Calculated properties

Cu2InGa (space group P4/mmm, #123); DFT-PBEsol; V/N: 15.1 A^3/atom
K3RbSn2As4 (space group Cm, #8); DFT-HSE06; D_calc: 3.510 g/cc; mean nearest-neighbour distance: 2.951 angstrom; cell parameter a: 15.49 angstrom; length of lattice vector b: 6.960 angstrom; cell parameter along the c axis: 7.381 angstrom; angle β between the conventional lattice vectors a and c: 118.4 °
InGaAlP3 (space group P3m1), +1.5% biaxial strain in the (0001) plane; DD-RSH-CAM; calculated band gap: 1.83 eV
HfTiMoNi (space group P4mm, #99); DFT-HSE06; formation energy from the elements: -0.21 eV per atom
WRu3 (space group P6_3/mmc, #194); DFT-r2SCAN; phonon contribution to the basal-plane electrical resistivity at 300 K: 37.23 μΩ cm; phonon contribution to the c-axis resistivity at 300 K: 19.46 μΩ cm; total EPC strength λ: 0.888; electronic mean free path at T = 300 K: 3.332 nm
Ca2Al3GaTe8 (space group Pm); DD-r2SCANH; calculated minimum vertical band gap: 2.256 eV
NiCuTe (space group F-43m), -1% biaxial strain in the (001) plane; DFT-HSE06; lowest zone-center optical phonon frequency (negative if imaginary): 111.6 cm⁻¹
BaSr2Au3O6 (space group C2/m, #12); DFT-HSE06 (remark: doubtful: the cells may differ in a second way, such as a distortion that only some of them made, so their differences needn't come from the stated change); N(E) within ~0.4 eV of E_F: 0.720 states/eV per atom; maximum phonon frequency at Γ (simulation cell): 683.3 cm⁻¹; mixing energy relative to BaAuO2 and SrAuO2 in the R-3m structure: -16.84 meV/atom
NaRuO3 (space group P21/m); PBEsol+SOC; magnetic moment per atom: 0.20 μB per atom
SrRhCoP2 (space group I-4m2); SevenNet-0 (machine-learned potential); formation energy from the elements: -0.89 eV per atom
N3Cl (space group Cmc2_1, #36), at 4 GPa; rVV10; lowest zone-center optical phonon frequency (negative if imaginary): 89.53 cm⁻¹
TiGaAs (space group P4/nmm, #129); DFT-PBEsol; V/N: 16.3 A^3/atom
GeS2 (space group P3_121, #152), +0.75% biaxial strain in the (0001) plane; DFT-r2SCAN; calculated minimum vertical band gap: 2.306 eV
BaAlNiGe2 (space group F222); PET-OMat-S (machine-learned potential) (remark: doubtful: it relaxed to a cell whose proportions differ from the given one's by over 8%); maximum phonon frequency at Γ (simulation cell): 308.8 cm⁻¹; mixing energy relative to BaAl2Ge2 and BaNi2Ge2 in the I4/mmm structure: 17.82 meV/atom
Hf5Co (space group P4/mmm, #123); DFT-HSE06; V/N: 20.2 A^3/atom
K2SnHfTe3Se (space group Pm, #6); DFT-PBEsol; transverse acoustic velocity v_T in polycrystalline form: 1.880 km/s; Debye temperature from elastic constants: 195.9 K
Co3CuAl2 (space group P4mm, #99), +3% biaxial strain in the (001) plane; PBEsol+SOC; N(E) within ~0.2 eV of E_F: 0.784 states/eV per atom; largest local magnetic moment (spin contribution): 1.367 μB; largest absolute orbital contribution to an atom's magnetic moment: 0.051 μB
Mg6BeSe3Te4 (space group R3m); DFT-r2SCAN; electron band mass: 0.22 m₀
ZnSiSe3 (space group R-3, #148); DFT-PBEsol; calculated minimum vertical band gap: 0.969 eV
CaBeSi (space group F-43m, #216); DFT-PBEsol; calculated band gap: 0.60 eV
alpha-SnS; HISS; V/N: 25.3 A^3/atom [measured: volume 24.31 Å³/atom (diffraction)]
GaAlB3N5 (space group R3m); DFT (LDA); V/N: 7.7 A^3/atom
211 MAX phase V2AlC, -2% uniaxial strain along [11-20]; PET-MAD-S 1.6 (machine-learned potential); V/N: 11.7 A^3/atom
Cd7S2Se2Te3 (space group R3m, #160); PET-OMat-S (machine-learned potential); elastic constant C44: 12.25 GPa; ν_H: 0.343; polycrystalline longitudinal sound velocity: 3.387 km/s; transverse acoustic velocity v_T in polycrystalline form: 1.657 km/s; Debye temperature from elastic constants: 175.6 K